Calculated properties

According to PBE+U, Cl substituting for O (2-fold site) in tetragonal PbTiO3 (P4mm) (1 in 18) has a net magnetic moment of the simulation cell (spin only) of 1 Bohr magnetons and a largest single-site spin moment (m_max) of 0.709 Bohr magnetons.
According to DFT (LDA), the (1 1 1) face of cubic Cd1 Li1 (Fd3̄m, #227) (slab thickness = 11.2 Å) has a specific surface energy of 0.7 J m-2.
At the DFT-PBEsol level, the (0 0 1) face of orthorhombic Cr2 Si6 W1 (C222, #21) (slab thickness = 12.8 Å) (remark: doubtful) shows a workfunction of 4.4 eV.
According to r2SCAN+rVV10, the (1 0 0) face of orthorhombic Au1 Co1 Si2 (Pmn2₁, #31) (slab thickness = 7.0 Å) has an electronic density of states near the Fermi level (within about 0.2 eV) of 0.401 states/eV per atom.
At the DFT-PBE level, the (010) surface of ZrHfO4 (P21/m) (5.2 Å film) shows a VBM depth below vacuum of 5.3 eV.
According to revTPSS, a sheet of monoclinic Ge1 Se6 Sn2 (C2/m, #12) (3L) has a VBM depth below vacuum of 5.9 eV.
According to PET-OMat-S (machine-learned potential), a neutral Re self-interstitial in tetragonal Re1 S1 Te1 (I4̄m2, #119) (relative to the pure elements, supercell of 24 atoms) has an energy of formation of 4.6 eV.
At the PET-OMat-S (machine-learned potential) level, the (1 0 0) face of monoclinic Ge1 Ni1 Pt1 Si1 (P2₁, #4) (slab thickness = 4.9 Å) shows a specific surface energy of 0.6 J m-2.
At the DFT-PBEsol level, Cd2Zn3O5 (Cm) shows an E_f of -1.3 eV atom⁻¹.
According to DFT-r2SCAN, the (0 1 0) face of monoclinic Ba1 N2 (C2/c, #15) (slab thickness = 4.4 Å) has a specific surface energy of 0.7 J m-2.
According to WC, the (0 1 0) face of orthorhombic Bi2 Nb1 Ta1 (Imm2, #44) (slab thickness = 3.9 Å) has a workfunction of 4.7 eV.
According to r2SCAN+rVV10, a substitutional Ta impurity at the W site in hexagonal Nb1 Se2 Te2 W1 (P6̄m2, #187) (dopant: Ta, 25%) (remark: doubtful) has an electronic density of states near the Fermi level (within about 0.4 eV) of 0.515 states/eV per atom.
According to DFT-PBEsol, cubic Ga1 In3 P4 (P4̄3m, #215) has a harmonic average of the effective mass of holes over crystal directions of 0.147 m_0, a frequency of the highest optical mode at Γ in the computed cell of 327.1 cm^-1 and a formation energy referenced to the F4̄3m phases of GaP and InP of 16.01 meV atom⁻¹.
According to DFT-PBE, the (101̄0) face of trigonal N3 Nb1 Zr2 (P3̄m1, #164) (slab thickness = 8.3 Å) has a calculated band gap Eg of 0.0 eV.
According to DFT-PBE, the (101̄0) face of trigonal Cr1 Fe1 Te2 (P3̄m1, #164) (slab thickness = 3.5 Å) has a calculated band gap Eg of 0.0 eV.
According to DFT-PBEsol, the (110) surface of Ga3AsSb2 (Cmc21) (8.3 Å film) has a specific surface energy of 0.5 J m-2.
According to DFT-r2SCAN, monoclinic Mo2 N15 Ti10 Zr3 (C2/m, #12) (far configuration) has a shortest Mo–Mo distance of 4.458 angstrom.
According to DFT-PBE, Si4Ge3C (P-43m) has an electronic density of states near the Fermi level (within about 0.4 eV) of 0.101 states/eV per atom and a formation energy referenced to the F4̄3m phases of SiC and SiGe of 268.6 meV atom⁻¹.
In experiments on Br1 O3 Rb1 (R3m), a = 6.2, c = 8.12 Å (G0_7 type). At the DFT-r2SCAN level, rhombohedral Br1 O3 Rb1 (R3m, #160) shows a cell length a of 6.204 angstrom, a c of 8.091 angstrom, a crystallographic density Dx of 3.942 g cm⁻³, a ⟨dNN⟩ of 1.944 angstrom and a mean separation ⟨d⟩ between bromine and its 3 closest neighbors of 1.664 angstrom.
At the DFT (LDA) level, rhombohedral C16 Hf9 P2 Si9 (R3m, #160) (far configuration) (remark: doubtful: it includes the strain energy of another functional's geometry) shows a binding energy Eb of the defect pair (negative for attraction) of -0.056 eV.
At the DFT (LDA) level, trigonal Mo4 Se1 Te7 (P3m1, #156) shows a calculated largest Eg near the Fermi energy of 0.357 eV and a calculated occupied-unoccupied gap of 0.357 eV.
At the MACE-MPA-0 (machine-learned potential) level, cubic Cd2 Ga1 Na1 (F4̄3m, #216) (remark: doubtful: the cell and its end members may not have kept one structure) shows a formation energy referenced to the Fm3̄m phases of NaCd₃ and NaGa₃ of 15.25 meV atom⁻¹.
At the DFT-PBE level, a substitutional Ga impurity at the Si site (site 1 of 2) in alpha-Si₃N₄ (substituted fraction x = 1/12) shows a cell length a of 7.873 angstrom, a c of 5.683 angstrom, an average distance from the dopant site to its 4 nearest neighbors of 1.894 angstrom and a lattice volume change on a per-atom basis of 2.258 %.
According to DFT-r2SCAN, the (1 0 0) face of monoclinic Au4 Lu1 Zr1 (C2/m, #12) (slab thickness = 13.3 Å) has a Fermi-level density of states of 0.538 states/eV per atom.
When Cu1 Nb1 O3 (monoclinic, C2/m) is measured, the band gap is 2.0 eV. At the DFT-PBE level, rhombohedral Cu1 Nb1 O3 (R3̄c, #167) shows a calculated band gap Eg of 0.3 eV.
At the DFT (LDA) level, orthorhombic Ir1 Ni1 Si2 (Pmn2₁, #31) shows a calculated band gap Eg of 0.0 eV.
At the rev-vdW-DF2 level, the (1 1 0) face of rock-salt NiO (slab thickness = 7.2 Å) (remark: doubtful) shows an electronic density of states near the Fermi level (within about 0.2 eV) of 0.970 states/eV per atom.
When Ba1 C1 Cl1 N1 S1 (P21/m) is measured, the volume is 23.32 Å³/atom (diffraction). At the DFT-PBEsol level, monoclinic Ba1 C1 Cl1 N1 S1 (P2₁/m, #11) shows a volume of 23 Å³/atom.
According to DFT-PBEsol, Al substituting for Zn in CuZn2GaS4 (I-42m) (1 in 8) has an energy of substitution of 0.9 eV.
According to DFT-HSE06, a sheet of Ga3 In1 Se4 (remark: doubtful) has a VBM depth below vacuum of 6.3 eV.
At the PBE+D3 level, a sheet of Ge1 P1 shows an E_vac − E_CBM of 4.2 eV.
At the DFT-r2SCAN level, a substitutional Pb impurity at the Al site in rhombohedral Al1 As1 In1 P1 (R3m, #160) (substituted fraction x = 1/7) shows a cell length a of 4.145 angstrom, a c of 20.13 angstrom, an average distance from the dopant site to its 4 nearest neighbors of 2.771 angstrom and a lattice volume change on a per-atom basis of 3.029 %.